Calculated properties

BaK<sub>4</sub>I<sub>6</sub> in R-3c by hybrid DFT (HSE06) => computed minimum vertical gap between the valence and conduction bands 4.66 eV, computed E<sub>g</sub> (with SOC) 4.42 eV
wurtzite indium phosphide in P6<sub>3</sub>mc by hybrid DFT (HSE06) => computed minimum vertical gap between the valence and conduction bands 1.42 eV; vs lab value: InP (P63mc): band gap 1.42 eV (nanostructure, 300 K, photoluminescence)
Na2Nb4O11 in Cc by hybrid DFT (HSE06) => computed minimum vertical gap between the valence and conduction bands 4.44 eV; vs lab value: Na2Nb4O11 (C2/c): band gap 3.6 eV (powder)
ScLuN<sub>2</sub> in R-3m by PBE0 => computed minimum vertical gap between the valence and conduction bands 2.39 eV, crystal density 8.32 g/cc, E<sub>hull</sub> (compound itself excluded from the hull) 29 meV atom⁻¹